Computed values

Formula	Space group	System	Method	Remark	Result	expt.
ZrMnIr	Cmcm	-	r²SCAN	-	weighted surface energy of the Wulff shape 2.147 J m-2; proportion of the equilibrium particle surface occupied by the dominant facet type 22 %; degree of flatness of the equilibrium particle shape 1; elongation of the equilibrium morphology 1.04; equilibrium crystal shape (ECS) sphericity Ψ 0.97; formation energy E_f of 5 nm NPs -0.420 eV per atom	-
WSn7Hg8Ag16Se8S24	Cm, #8	-	r2SCAN+rVV10	-	bulk modulus 48 GPa	-
eta-carbide-type Cu2Ti4O	-	-	r²SCAN	the magnetic order is undecided	net magnetization 0.3 Bohr magnetons per atom	-
Zr7PtO16	P1, #1	-	r²SCAN	-	bulk modulus 217 GPa	-
ScCu2O4	C2/c, #15	compare: mixture	LDA against the same mixture relaxed again	-	LDA energy relative to the mixture of competing phases -21 meV atom⁻¹	-
Ta2Ca3O8	I41/a, #88	gap: HSE06	the Bethe-Salpeter equation (on r2SCAN's bands, from HSE06's gap)	-	first bright exciton energy (based on the HSE06 gap) 4.83 eV	-
Ba3In2(AsO4)4	P21/c	neutral O vacancy, O-rich	HSE	-	formation energy E_f 2.5 eV	-
SrCd2Cl6	P-31m	-	G0W0 with the Bethe-Salpeter equation (from r2SCAN)	estimated for the indirect exciton, with the direct one at 5.96 eV	calculated Eg^opt (G0W0+BSE) 5.68 eV	-
Pt15AgSi8	I-4m2	-	r²SCAN	-	ΔEf -0.7 eV per atom	-
BiBr2F	Immm, #71	-	r2SCAN+D4	-	bulk modulus 21 GPa	-
Mn4HfP2	P42/mnm, #136	-	r²SCAN	-	average volume per atom 13 Å³ per atom	-
Zn2Sr3Sb4	C2/m, #12	-	r2SCAN+rVV10	-	ρ 5.49 g/cm³; energy above the convex hull of competing phases 10 meV atom⁻¹; cohesive energy (E_coh) 3.13 eV per atom; DOS(EF) 0.10 per eV per atom	-
NdNi4Cu	Cmmm	-	r²SCAN	-	shear modulus G 62 GPa; Young's modulus 164 GPa	-
ZrHf15Y16O56	R-3m, #166	-	r²SCAN	-	ρ 7.38 g/cm³; energy above the convex hull of competing phases 35 meV atom⁻¹; cohesive energy (E_coh) 7.54 eV per atom	-
Ta2CoO6	P42/mnm, #136	(110)-oriented surface	r²SCAN	-	ionisation energy 6.0 eV	-
Hf2TaC3	Pnma	-	r²SCAN	-	bulk modulus 278 GPa	-
AlGaSb2	P-4m2, #115	-	r2SCAN+rVV10	-	ρ 4.90 g/cm³; energy above the convex hull of competing phases 4 meV atom⁻¹; cohesive energy (E_coh) 3.31 eV per atom	-
Bi2SeS2	R-3m	-	HSE	-	calculated Eg^dir 1.56 eV; calculated band-gap energy (incl. SOC) 0.81 eV	-
SrGa2Te4	Cccm	(023) surface	r²SCAN	may be polar	E_surf 0.3 J m-2	-
Cu2BaGeSe4	P3121, #152	-	r²SCAN	-	ΔEf -0.8 eV per atom	-
NiCrP	Pnma, #62	(210)-oriented surface	RPBE	on (210), next to Cr and P	RPBE dissociative adsorption energy of N2 (adjacent fragments) 1.63 eV	-
BiInTe	Pnma	(001) surface	r2SCAN+rVV10	-	EA (semi-local DFT) 4.27 eV; ionization potential (semilocal DFT) 5.03 eV	-
Bi2O3	P-421c	-	HSEsol	-	calculated band-gap energy 2.6 eV	band gap = 2.58 eV (β, indirect)
Mg2Rh3In	Cmmm	(010) surface	the study of adsorption in the RPA (on RPBE's orbitals and structures)	-	ΔE_RPA(top − best non-top site) for CO -0.12 eV	-
Pd4Nb5P4	I4/m, #87	-	r²SCAN	-	average volume per atom 15 Å³ per atom	volume = 14.86 Å³/atom (295 K, diffraction)
Bi2K	Fd-3m, #227	-	r2SCAN+rVV10	-	net magnetization 0.0 Bohr magnetons per atom	-
Ga16Co3Gd4	P4/mmm, #123	-	r²SCAN	-	ΔEf -0.5 eV per atom	-
HfCuGa	P63/mmc	-	GGA-PBEsol	-	ρ 11.00 g/cm³; energy above the convex hull of competing phases 35 meV atom⁻¹; DOS(EF) 0.73 per eV per atom	-
Y2Se3	Fddd	(001) surface	r²SCAN	-	E_surf 0.5 J m-2	-
ScCa2O3	Immm, #71	-	r2SCAN+rVV10	-	average volume per atom 13 Å³ per atom	-
BiSnLa	Cmcm, #63	-	GGA-PBEsol	-	ΔEf -0.8 eV per atom	-
MoVZr	Imma, #74	(211)-oriented surface	r²SCAN	-	E_vac − EF 3.8 eV	-